Compound  Symmetry  System  Functional  Remark  Result  expt.
CrB-type niobium monoboride  Cmcm, No. 63  (100) surface plane, film thickness 8.2 Å  HSE  -  density of states within about 0.2 eV of the Fermi level 0.391 states/eV per atom  -
Ba2AgSi  -  (11-20) film, about 9 Å thick (on the ordered crystal's own axes), with Cu for the outermost Ag  HSE  doubtful: the cells may be in different spin or electronic states, so their differences needn't come from the stated change  ionization potential 2.49 eV  -
ordered GeS0.5Se0.5  Pmc21, No. 26  sheet, layer count 2  rev-vdW-DF2  -  calculated smallest direct gap 1.258 eV  bulk GeS0.5Se0.5 (alloy, Pnma): smallest direct gap 1.38 eV (polarised absorption and photoreflectance)
PtSe4V  -  P_Se (site 3 of 4) in a sheet, 12.5% P substitution  HSEsol  doubtful  ionization potential 5.42 eV  -